How well do first-principles methods describe Na2Cu(C5O5)2·6H2O (P-1)?

### Volume
| source | value | notes |
|---|---|---|
| measured | 10.26 Å³/atom | 295 K, diffraction |
| r²SCAN+rVV10 | 9.72 Å³/atom | calculated |